{"formula": "orthorhombic HfSnO4", "sg": "Cmmm, #65", "case": "uniaxial strain ε = +1% along [001]", "xc": "GGA-PBE", "theoretical band gap [eV]": 2.10}
{"formula": "hexagonal MgS", "sg": "P6_3mc, #186", "case": "uniaxial strain ε = -1% along [1-100]", "xc": "HSE06@PBE", "theoretical band gap [eV]": 4.39}
{"formula": "WVC", "sg": "Pna21", "xc": "r²SCAN", "theoretical band gap [eV]": 0.00}
{"formula": "orthorhombic CaMgAsI", "sg": "Pmm2, #25", "case": "ε_biax = +3% in the (001) plane", "xc": "GW (G₀W₀@PBE)", "theoretical band gap [eV]": 2.04}
{"formula": "tetragonal CoAlCu2", "sg": "P4mm, #99", "case": "with the lattice vectors of CoNiCu2", "xc": "SCAN", "theoretical band gap [eV]": 0.00}
{"formula": "monoclinic HfZrSi3", "sg": "Cc, #9", "case": "ε_biax = -2.4% in the (001) plane", "xc": "r²SCAN", "theoretical band gap [eV]": 0.00}
{"formula": "tetragonal CoNiGeSi", "sg": "P4mm, #99", "case": "ε_biax = +1.5% in the (100) plane", "xc": "GGA-PBEsol", "theoretical band gap [eV]": 0.00}
{"formula": "InAl2Sb3", "sg": "P3m1", "xc": "r²SCAN", "theoretical band gap [eV]": 1.12}
{"formula": "tetragonal SnSb2Te4", "sg": "I-4m2, #119", "case": "uniaxial strain ε = -3% along [001]", "xc": "r2SCAN+D3(BJ)", "theoretical band gap [eV]": 0.00}
{"formula": "monoclinic GeSi4", "sg": "Cm, #8", "case": "ε_biax = +0.5% in the (100) plane", "experimental value": "Si0.8Ge0.2 (alloy, amorphous): optical gap 1.62 eV (film, hydrogenated (a-Si1-xGex:H), glow discharge)", "xc": "PBE0@PBE", "theoretical band gap [eV]": 1.67}
{"formula": "GaBP2", "sg": "R3m", "case": "+1% uniaxial strain along [0001]", "xc": "HSE06@PBE", "theoretical band gap [eV]": 1.02}
{"formula": "MoP", "sg": "P-6m2", "case": "-2% biaxial strain in the (0001) plane", "experimental value": "unstrained MoP (P-6m2): band gap 0 eV (a metal, no gap)", "xc": "GGA-PBEsol", "theoretical band gap [eV]": 0.00}
{"formula": "GeSi2O6", "sg": "C2", "case": "+0.8% uniaxial strain along [100]", "xc": "HSE03", "theoretical band gap [eV]": 6.37}
{"formula": "tetragonal Na2ScBiSb", "sg": "P4/nmm, #129", "case": "with the lattice vectors of Na2NdBiSb", "xc": "GGA-PBEsol", "theoretical band gap [eV]": 0.00}
{"formula": "rhombohedral MnFe3", "sg": "R-3m, #166", "case": "ε_biax = +1% in the (11-20) plane", "xc": "AM05", "theoretical band gap [eV]": 0.00}
{"formula": "normal spinel Mg2SnO4", "xc": "PBE+D3(BJ)", "theoretical band gap [eV]": 1.96}
{"formula": "cubic SnSi7", "sg": "P-43m, #215", "xc": "GGA-PBE", "theoretical band gap [eV]": 0.21}
{"formula": "hexagonal CdS", "sg": "P6_3mc, #186", "experimental value": "CdS (hexagonal (greenockite)): band gap 2.42 eV (direct)", "xc": "DFT-LDA", "theoretical band gap [eV]": 0.73}
{"formula": "monoclinic ZrTi2GeO8", "sg": "P2, #3", "case": "uniaxial strain ε = -1.5% along [010]", "xc": "DFT-LDA", "theoretical band gap [eV]": 2.71}
{"formula": "trigonal MgZnAsCl", "sg": "P3m1, #156", "xc": "HSE", "theoretical band gap [eV]": 0.35}
{"formula": "HfSiO4", "sg": "Cmmm", "case": "on the lattice of TiSiO4", "experimental value": "unstrained HfSiO4 (amorphous): band gap 6.0 eV", "xc": "GW (G₀W₀@PBE)", "theoretical band gap [eV]": 3.83}
{"formula": "trigonal Al2SeS", "sg": "P3m1, #156", "case": "P3m1 configuration, 33% heteroatomic pairs", "xc": "HSE06@PBE", "theoretical band gap [eV]": 2.07}
{"formula": "trigonal Pb2Bi2Se5", "sg": "P-3m1, #164", "xc": "rev-vdW-DF2", "theoretical band gap [eV]": 0.37}
{"formula": "rock-salt NaBr", "sg": "Fm-3m", "case": "+1.2% biaxial strain in the (001) plane", "experimental value": "unstrained NaBr (Fm-3m): band gap 7.1 eV", "xc": "GW (G₀W₀@LDA)", "theoretical band gap [eV]": 6.43}
{"formula": "triclinic AlGaNAs", "sg": "P1, #1", "case": "Cm configuration, 67% heteroatomic pairs", "xc": "GGA-PBEsol", "theoretical band gap [eV]": 0.00}
{"formula": "rhombohedral Li2SbAsO6", "sg": "R-3, #148", "case": "R-3 configuration, 0% heteroatomic pairs", "xc": "HSE", "theoretical band gap [eV]": 4.89}
{"formula": "ZrSnS2Se2", "case": "nanosheet", "xc": "r²SCAN", "theoretical band gap [eV]": 0.35}
{"formula": "tetragonal Zn2SSe", "sg": "I-42m, #121", "xc": "HSE06@PBE", "theoretical band gap [eV]": 2.78}
{"formula": "tetragonal CuAl2", "sg": "I4/mmm, #139", "experimental value": "CuAl2 (CuAl2 type, I4/mcm): band gap 0 eV (a metal, no gap)", "xc": "SCAN", "theoretical band gap [eV]": 0.00}
{"formula": "orthorhombic CuBiO2", "sg": "Immm, #71", "case": "-2.25% biaxial strain in (010), no Poisson relaxation", "xc": "HSE", "theoretical band gap [eV]": 1.61}
{"formula": "orthorhombic TiNiSi4", "sg": "F222, #22", "case": "under an applied pressure of 5 GPa", "xc": "GGA-PBEsol", "theoretical band gap [eV]": 0.00}
{"formula": "monoclinic Al3PAs2", "sg": "Cm, #8", "xc": "HSE06@PBE", "theoretical band gap [eV]": 2.09}